Calculated properties

Within r²SCAN, In8Ga6AlMoF32 [P2/m] is found to have a formation energy from the elements of -2.58 eV atom⁻¹.
Mg8Cd7Sn16GeP32 [P1] was studied in HSEsol, where its formation energy from the elements equals -0.22 eV atom⁻¹.
Within r²SCAN, MnFeGe (manganese iron germanide) [Pnma, No. 62] is found to have a formation energy from the elements of -0.16 eV atom⁻¹.
brannerite-type V₂MgO₆ [C2/m, No. 12] was studied in r2SCAN+U, where its formation energy from the elements equals -2.54 eV atom⁻¹. When V2MgO6 (C2/m) is measured, the formation enthalpy is -2200 kJ/mol (298 K, Kubaschewski's thermochemical tables).
Within r²SCAN, Tm₂V₆₁C₆₀H₃ [C2/m, No. 12] is found to have a formation energy from the elements of -0.53 eV atom⁻¹.
the Cu-Al compound Cu₄Al₃ [R-3, No. 148] was studied in r²SCAN, where its formation energy from the elements equals -0.21 eV atom⁻¹.
Cd4BeTe5 [I-4] was studied in r2SCAN+rVV10, where its formation energy from the elements equals -0.50 eV atom⁻¹.
Within r²SCAN, La₃As₂S [Immm, No. 71] is found to have a formation energy from the elements of -2.07 eV atom⁻¹.
Within r²SCAN, La2ThScNi3Cu [Pmm2] is found to have a formation energy from the elements of -0.30 eV atom⁻¹.
Na2LiCN2 [P4/nmm] was studied in r2SCAN+rVV10, where its formation energy from the elements equals -0.53 eV atom⁻¹.
Ir2SnSb [Pmmn] was studied in r²SCAN, where its formation energy from the elements equals -0.27 eV atom⁻¹.
Al₇RbO₂N₆ [Pnma, No. 62] was studied in r2SCAN+rVV10, where its formation energy from the elements equals -1.91 eV atom⁻¹.